Calculated properties

GFN1-xTB (tight binding) gives rhombohedral GeSi₇ (R3m) ((0001) plane strained biaxially by -2.25%) an atomic volume of 21.6 Å³/atom.
MACE-MPA-0 (machine-learned potential) predicts that orthorhombic Cu₂Mg₂SiGeO₈ (Imm2) ((100) plane strained biaxially by +1.2%) has an atomic volume of 10.4 Å³/atom.
PBEsol predicts that L11 CuNi (R3̄m) (uniaxial [11̄00] strain of -1.6%) has an atomic volume of 10.6 Å³/atom.
SCAN predicts that tetragonal BScN₂ (P4̄m2) has an atomic volume of 9.7 Å³/atom.
LDA predicts that tetragonal HZO (HfZrO₄) (P4̄m2) ((001) plane strained biaxially by -0.75%) has an atomic volume of 10.5 Å³/atom.
optB88-vdW gives tetragonal SnPbC₂ (P4̄m2) an atomic volume of 17.7 Å³/atom.
PBE gives CrIr3 (Pm-3m) an atomic volume of 13.9 Å³/atom.
SevenNet-0+D3(BJ) (machine-learned potential) predicts that orthorhombic BiAuCl₄ (Cmmm) (under 6 GPa pressure) has an atomic volume of 25.2 Å³/atom.
PBEsol+D3(BJ) predicts that orthorhombic CdMgS₂O₈ (Amm2) has an atomic volume of 11.4 Å³/atom.
PBEsol gives orthorhombic Ge₄Si (Imma) an atomic volume of 22.1 Å³/atom.
PBE predicts that La2ScAl3O9 (P-3m1) has an atomic volume of 10.6 Å³/atom.
PBE+D3(BJ) predicts that TaNbS2Te2 (P-6m2) (+3% biaxial strain in the (0001) plane) has an atomic volume of 21.9 Å³/atom.
optB88-vdW predicts that orthorhombic PdPtGe₂ (Pmc2₁) has an atomic volume of 17.0 Å³/atom.
In experiments on unstrained LiH2OCl (Cmcm), the volume is 11.10 Å³/atom (diffraction). WC gives orthorhombic LiH₂OCl (Cmcm) ((100) plane strained biaxially by +1.5%) an atomic volume of 10.9 Å³/atom.
r2SCAN predicts that Nb3AlC2 (P63/mmc) (-1% biaxial strain in the (0001) plane) has an atomic volume of 13.3 Å³/atom.
PET-MAD-S 1.6 (machine-learned potential) predicts that rhombohedral Al₂AsSb (R3m) (uniaxial [112̄0] strain of +1%) has an atomic volume of 26.3 Å³/atom.
r2SCAN+rVV10 predicts that monoclinic ruthenium tetroxide (RuO₄) (C2/c) (under 4 GPa pressure) has an atomic volume of 12.4 Å³/atom.
rigid-ion Morse (force field) gives BaSrTiSnO6 (Pmmm) (at 5 GPa) an atomic volume of 12.7 Å³/atom.
As measured, FeCo (Pm-3m) has a volume of 11.66 Å³/atom (diffraction). rSCAN gives orthorhombic FeCo (Pmm2) an atomic volume of 11.3 Å³/atom.
LDA gives CaPbZr2O6 (P4/mmm) an atomic volume of 13.7 Å³/atom.
r2SCAN predicts that orthorhombic PNbSe₄ (Cmmm) has an atomic volume of 23.2 Å³/atom.
PET-MAD-S 1.6 (machine-learned potential) gives orthorhombic CuGe₂N₃ (Cmc2₁) ((001) plane strained biaxially by -0.8%) an atomic volume of 11.0 Å³/atom.
PBE+D3 predicts that tetragonal K₂IBr (P4/mmm) has an atomic volume of 37.1 Å³/atom.
PBEsol predicts that monoclinic hafnium titanate (HfTiO₄) (Pc) has an atomic volume of 10.7 Å³/atom.
PBEsol predicts that tetragonal In₂AsAlN₄ (I4̄) has an atomic volume of 14.0 Å³/atom.
Experiment gives AlN (P63mc) a volume of 10.43 Å³/atom (diffraction). PBE+D4 gives rock-salt aluminum nitride an atomic volume of 8.2 Å³/atom.
rev-vdW-DF2 predicts that trigonal Ge₃Br₂I₄ (P3̄m1) ((0001) plane strained biaxially by -1%) has an atomic volume of 33.3 Å³/atom.
PET-MAD-S 1.6 (machine-learned potential) predicts that tetragonal Co₂IrTa (P4/mmm) (under 15 GPa pressure) has an atomic volume of 12.2 Å³/atom.
PBE+D3(BJ) predicts that triclinic ZrHf₃Se₈ (P1̄) has an atomic volume of 24.3 Å³/atom.
PET-OMat-S+D3(BJ) (machine-learned potential) gives AlBNP (P-6m2) an atomic volume of 14.1 Å³/atom.
LAK predicts that monoclinic NiPtIr₂Si₄ (Pm) has an atomic volume of 14.2 Å³/atom.
PBEsol predicts that CuGaSSe (I212121) has an atomic volume of 20.1 Å³/atom.